InAgPdCo (space group Pmmm, #47) by hybrid DFT (HSE06) (remark: without LO-TO splitting) => highest zone-center phonon 188 cm⁻¹
Sn2GePb9 (space group P3m1, #156) by DFT (r2SCAN) (remark: without LO-TO splitting) => highest zone-center phonon 167 cm⁻¹
Bi3AsTe6 (space group R3m) by MACE-MPA-0+D3(BJ) (machine-learned potential) (remark: without LO-TO splitting) => highest zone-center phonon 174 cm⁻¹
ordered Mg0.6Cd0.4Se (space group I-4m2, #119), on the lattice of Mg3Hg2Se5 by DFT (PBEsol) (remark: without LO-TO splitting) => highest zone-center phonon 310 cm⁻¹
Co8Al3C (space group P422), on the lattice of W8Al3C by DFT (PBEsol) (remark: without LO-TO splitting) => highest zone-center phonon 544 cm⁻¹
Sn2VS5Se (space group P3m1, #156), on the lattice of ZrSn2S5Se by rVV10 (remark: without LO-TO splitting) => highest zone-center phonon 326 cm⁻¹
Sn2GeSe3 (space group P3m1, #156), +0.8% biaxial strain in the (11-20) plane by MACE-MPA-0 (machine-learned potential) (remark: without LO-TO splitting) => highest zone-center phonon 169 cm⁻¹
Ca2Co2BSi (space group Immm), -3% biaxial strain in the (100) plane by hybrid DFT (HSE06) (remark: without LO-TO splitting) => highest zone-center phonon 898 cm⁻¹
AlIrRuTa (space group Pmmm, #47) by DFT (r2SCAN) (remark: without LO-TO splitting) => highest zone-center phonon 316 cm⁻¹
HgSr2Ge (space group Fm-3m, #225) by DFT (PBEsol) (remark: without LO-TO splitting) => highest zone-center phonon 122 cm⁻¹
rock-salt cadmium sulfide, -0.5% biaxial strain in the (110) plane by DFT (LDA) (remark: without LO-TO splitting) => highest zone-center phonon 156 cm⁻¹; vs lab value: CdS (F-43m): highest zone-centre phonon = 246 cm⁻¹ (film, 4.1 nm, 100 K, in situ resonant Raman)
Hg3BeS4 (space group I-42m, #121), +0.5% biaxial strain in the (001) plane by hybrid DFT (HSE06) (remark: without LO-TO splitting) => highest zone-center phonon 489 cm⁻¹
TaTi2Mg (space group Cmmm, #65) by DFT (PBEsol) (remark: without LO-TO splitting) => highest zone-center phonon 252 cm⁻¹
Be2MgSb2 (space group P-3m1, #164) by PET-OMat-S (machine-learned potential) (remark: without LO-TO splitting) => highest zone-center phonon 407 cm⁻¹
Heusler AlCu2Ti, -1.6% biaxial strain in the (001) plane by PET-OMat-S (machine-learned potential) (remark: without LO-TO splitting) => highest zone-center phonon 294 cm⁻¹
L12 PtCo3 by DFT (PBEsol) (remark: without LO-TO splitting) => highest zone-center phonon 222 cm⁻¹